Simulation summary

A sheet of GeS (space group P63mc) (3 layers) was studied in HISS (remark: doubtful), where its ionization potential (IP) equals 6.96 eV. In experiments on GeS (orthorhombic (GeS-type, Pnma)), the ionisation energy is 5.7 eV (photoemission).
Within HSEsol, a (10-11) slab of ilmenite-type ZnGeO3 (4.1 Å film) is found to have an ionization potential (IP) of 7.47 eV.
A (001) slab of MgY2F8 (space group No. 12) (8.6 Å film) was studied in DFT-LDA, where its ionization potential (IP) equals 8.32 eV.
A (001) slab of scheelite-type CsTcO4 (7.0 Å film) was studied in HSE06 hybrid DFT, where its ionization potential (IP) equals 8.41 eV.
A (110) slab of ordered In0.5Ga0.5S0.5Se0.5 (space group No. 31) (11.8 Å film) was studied in DFT (PBEsol) (remark: doubtful: the cells may differ in a second way, such as a distortion that only some of them made, so their differences needn't come from the stated change), where its ionization potential (IP) equals 5.44 eV.
A (11-20) slab of ordered GeS0.5Te0.5 (space group No. 160) (4.0 Å film) was studied in optB86b-vdW, where its ionization potential (IP) equals 5.00 eV.
Within LAK, a nanosheet of CdMn2Br6 (space group No. 162) (1 layer) is found to have an ionization potential (IP) of 6.73 eV.
A (001) slab of Ba2TaN3 (space group No. 15) (19.7 Å film) was studied in DFT (PBEsol), where its ionization potential (IP) equals 3.70 eV.
Within vdW-DF-cx, a (100) slab of AgZn2AlSe4 (space group No. 121) (8.6 Å film) is found to have an ionization potential (IP) of 5.50 eV.
A (110)-oriented film of SrTcO3 (about 10 Å thick (on the ordered crystal's own axes), with S for the outermost O) was studied in DFT (PBEsol), where its ionization potential (IP) equals 4.36 eV.
Within EV93, a (110) slab of Cu2SiS3 (space group No. 36) (16.3 Å film) is found to have an ionization potential (IP) of 4.82 eV.
A (11-20) slab of K6O2Se (space group No. 162) (10.3 Å film) was studied in HSE06 hybrid DFT, where its ionization potential (IP) equals 2.62 eV.